## Fe9Co2Pd in P4/mmm
DFT (r2SCAN) results
average volume per atom: 12.0 Å³ per atom

## Mg3YTe4 in Cmmm, +3% biaxial strain in the (001) plane
DFT (PBEsol) results
average volume per atom: 27.8 Å³ per atom

## BePbHgSe3 in Cm
DFT (r2SCAN) results
average volume per atom: 27.1 Å³ per atom

## ZnCdBi8 in P-1
DFT (PBEsol) results
average volume per atom: 32.2 Å³ per atom

## C2CdN2Se2 in P21/c
rVV10 results
average volume per atom: 20.5 Å³ per atom

## Li2ThBi2 in P-3m1, at 3 GPa
hybrid DFT (HSE06) results
average volume per atom: 26.4 Å³ per atom

## C8H18N2O4 in C2/m, at 1 GPa
HSE06+D3(BJ) results
average volume per atom: 7.7 Å³ per atom
lab value: C8H18N2O4 (C2/m) at ambient pressure: volume 8.38 Å³/atom (298 K, diffraction)

## TiVN2 in R-3m, -2.25% biaxial strain in the (0001) plane
PET-OMat-S (machine-learned potential) results
average volume per atom: 9.0 Å³ per atom